Simulation summary

[DFT (r2SCAN)] tetragonal NiTe (nickel(II) telluride) (I4/m): cell volume per atom = 20.0 Å^3/atom [observed: NiTe (P63/mmc): volume 18.15 Å³/atom (diffraction)]
[r2SCAN+SOC] ZrAu3 (Pmmn), +3% biaxial strain in the (010) plane: cell volume per atom = 18.5 Å^3/atom
[PET-OMat-S (machine-learned potential)] MnFe3 (R-3m), +1.2% uniaxial strain along [0001]: cell volume per atom = 11.3 Å^3/atom
[DFT (r2SCAN)] hexagonal Sn4C2TeSe (P-6m2): cell volume per atom = 20.3 Å^3/atom
[BEEF-vdW] cubic CrRu3 (Pm-3m), uniaxial [001] strain of +0.8%: cell volume per atom = 13.5 Å^3/atom
[DFT (PBEsol)] trigonal Sr3PbSn2O9 (P-3m1): cell volume per atom = 14.0 Å^3/atom
[PET-MAD-S 1.6 (machine-learned potential)] trigonal CaYZn2Ga2 (P-3m1), +2% equibiaxial strain in (0001): cell volume per atom = 21.4 Å^3/atom
[DFT-LDA] C28H15N5 (P-1), at 1.5 GPa: cell volume per atom = 8.8 Å^3/atom [observed: C28H15N5 (P-1) at ambient pressure: volume 10.91 Å³/atom (293 K, diffraction)]
[HSE03] VTa8 (I4/mmm): cell volume per atom = 17.6 Å^3/atom
[DFT (PBEsol)] monoclinic LiNb13O33 (C2/m): cell volume per atom = 14.0 Å^3/atom
[MACE-MPA-0 (machine-learned potential)] NiAg2Cu2Ir2 (P1), P1 order with 68% unlike pairs: cell volume per atom = 14.2 Å^3/atom
[hybrid DFT (HSE06)] triclinic SrAg2GeS2Se2 (P1), -1% equibiaxial strain in (010): cell volume per atom = 24.4 Å^3/atom
[DFT (PBEsol)] cubic FeCr2S4 (iron chromium sulfide) (Fd-3m): cell volume per atom = 16.3 Å^3/atom [observed: volume 17.85 Å³/atom (diffraction)]
[DFT (PBEsol)] tetragonal YGaSnSi (P4/mmm): cell volume per atom = 20.4 Å^3/atom
[PET-OMat-S (machine-learned potential)] In3AlNAs3 (P3m1), +1.2% biaxial strain in the (0001) plane: cell volume per atom = 24.9 Å^3/atom
[CHGNet 0.3.0 (machine-learned potential)] monoclinic W4BC (P2/c), -0.75% equibiaxial strain in (100): cell volume per atom = 13.0 Å^3/atom
[PBE+U] triclinic BaCr2As2O8 (P1): cell volume per atom = 16.6 Å^3/atom
[DFT (PBEsol)] Cu2Ag3Sn (Cmmm): cell volume per atom = 15.9 Å^3/atom
[hybrid DFT (HSE06)] monoclinic Ru4CoIr7 (C2), uniaxial [010] strain of -2.4%: cell volume per atom = 13.2 Å^3/atom
[GFN1-xTB (tight binding)] rhombohedral InGa6As6Sb (R3m), under an applied pressure of 4 GPa: cell volume per atom = 23.4 Å^3/atom
[SG4] orthorhombic PdSiP2 (Ima2): cell volume per atom = 17.6 Å^3/atom
[SCAN] Cd3ZnS4 (R-3m), at 8 GPa: cell volume per atom = 17.8 Å^3/atom
[hybrid DFT (HSE06)] orthorhombic lanthanum lutetium oxide: cell volume per atom = 14.7 Å^3/atom
[PET-OMat-S (machine-learned potential)] cubic Ti6IrBi (Pm-3): cell volume per atom = 17.1 Å^3/atom